We ran HSE06+D3(BJ) on Sn2PtS6 [P-3m1] and found that its volume is 20.2 Å³/atom.

We ran GGA-PBEsol on Fe6GaCd [P4/mmm] (remark: doubtful: the cell is unstable against strain in DFT) and found that its elastic constant C44 is 124.1 GPa and its Poisson's ratio (Hill average) is 0.352.

We ran r²SCAN on Ge10Sn3SiC2 [Cm] (+1.2% uniaxial strain along [010]) and found that its longest distance from Si to its first shell of neighbours is 2.026 Å and its mean transverse strain is -0.272 %.

We ran PBEsol+DMFT on MnB4 [Pnnm] and found that its largest lasting moment of a d shell in the paramagnet is 0.432 μB, its largest instantaneous moment of a d shell is 1.787 μB and its mass enhancement of the quasiparticles is 1.830.

We ran r²SCAN+D3(BJ) on C6HF2N3O6 [C2] (under 1.5 GPa pressure) (remark: doubtful) and found that its hole mass (harmonic mean over directions) is 3.005 m_e.

We ran rVV10 on C10H8I2N2Pt [C2/c] (under 2 GPa pressure) and found that its calculated smallest direct gap is 1.349 eV.

When SrCuSe2 [Cmcm] is calculated with MVS, the calculated band gap is 0.00 eV.

When Ag4NiIn3 [P2/m] is calculated with GGA-PBEsol, the calculated band gap is 0.00 eV.

When Nb8Re [I4/mmm] (at 12 GPa) is calculated with PBEsol+DMFT, the largest lasting moment of a d shell in the paramagnet is 0.113 μB, the largest instantaneous moment of a d shell is 1.728 μB and the mass enhancement of the quasiparticles is 1.095.

When Pd2AgSn [Pmmm] is calculated with PET-MAD-S 1.6 (machine-learned potential) (remark: without LO-TO splitting), the highest zone-center phonon frequency is 181 cm-1.

When chalcopyrite ZnGeAs2 [I-42d] (under uniaxial strain of +2.4% in the [100] direction) is calculated with MACE-MPA-0 (machine-learned potential), the volume is 23.6 Å³/atom. As measured, unstrained ZnGeAs2 (I-42d) has a volume of 22.40 Å³/atom (diffraction).

When Xe [P63/mmc] (at 6 GPa) is calculated with HSE06+BSE, the refractive index at 589 nm with excitons is 1.950. In experiments on Xe (solid, Fm-3m) at ambient pressure, the refractive index is 1.443 (at 546.1 nm, solid at the triple point).